PBE+U run on Sr₂Ca₂Co₃F₁₄ in P6̄2m, hexagonal finished: magnetization M = 0.1 μB per atom
LDA run on TaCrN₂ in P6̄, hexagonal finished: magnetization M = 0.3 μB per atom
PBEsol run on Sr₂TiMnO₆ in P4/mmm, tetragonal, under 12 GPa pressure (remark: not the ground state) finished: magnetization M = 0.3 μB per atom
LDA run on Co2Si in Pnma finished: magnetization M = 0.1 μB per atom
LDA run on CrAsSe₄, 2D slab finished: magnetization M = 0.3 μB per atom
PBE run on LaVZn2 in P4/mmm, on the lattice of LaMnZn2 finished: magnetization M = 0.4 μB per atom
PBEsol run on VWSe₄, 2D slab, under an in-plane biaxial strain of +4% finished: magnetization M = 0.0 μB per atom
PBE+U run on Li₃Fe₄SbO₈ in C2/m, monoclinic finished: magnetization M = 0.0 μB per atom
r2SCAN+rVV10 run on Sr3TiRuO7 in I4mm (remark: doubtful) finished: magnetization M = 0.2 μB per atom
PBE run on MnFe₂Co₄Ni₅ in Pmmm, orthorhombic, under 12 GPa pressure finished: magnetization M = 1.2 μB per atom
PBE run on double perovskite barium iron molybdate, uniaxially strained by +1.5% along [111] finished: magnetization M = 0.4 μB per atom; vs experimental value: unstrained Ba2FeMoO6 (double perovskite, Fm-3m): saturation moment per atom = 0.3 μB (polycrystal, high-field value, low temperature, SQUID magnetometry)
PBE+U run on FeCrAsO5 in C2/c finished: magnetization M = 0.0 μB per atom
PBEsol run on Pb₂SbVO₆ in Pmm2, orthorhombic finished: magnetization M = 0.1 μB per atom
WC run on Sr₂TiRuO₆ in I4/m, tetragonal finished: magnetization M = 0.0 μB per atom
r2SCAN run on Ni₃Fe in R3̄m, rhombohedral finished: magnetization M = 1.2 μB per atom; vs experimental value: Ni3Fe (Pm-3m): saturation moment per atom = 1.183 μB (magnetic induction)
r2SCAN run on V₂WMoS₈ in P6̄m2, hexagonal finished: magnetization M = 0.2 μB per atom
r2SCAN run on VCuI₂F in P2/m, monoclinic finished: magnetization M = 0.0 μB per atom
SCAN run on Hg2CuTi-type Mn₂CoGe, uniaxially strained by -0.5% along [001] (remark: doubtful) finished: magnetization M = 0.7 μB per atom; vs experimental value: unstrained Mn2CoGe (F-43m): saturation moment per atom = 0.7475 μB (polycrystal, 5 K, SQUID)
LDA run on Hf2WVO8 in Cmmm, +2% biaxial strain in the (100) plane, other dimensions held finished: magnetization M = 0.2 μB per atom
r2SCAN run on Ca₅Fe₄NO₁₃ in Pm, monoclinic finished: magnetization M = 0.0 μB per atom
LDA run on GaVS₂Se₂ in P4̄m2, tetragonal, -4.5% (001) biaxial strain, out-of-plane dimension fixed finished: magnetization M = 0.2 μB per atom
mBJ run on vanadium monoxide in R3̄m, rhombohedral finished: magnetization M = 0.0 μB per atom
PBE run on Mn₂HfTiO₆ in R3, rhombohedral finished: magnetization M = 0.0 μB per atom
PBE run on EuCo₂Al₉ in P6/mmm, hexagonal, uniaxially strained by +3% along [11̄00] finished: magnetization M = 0.6 μB per atom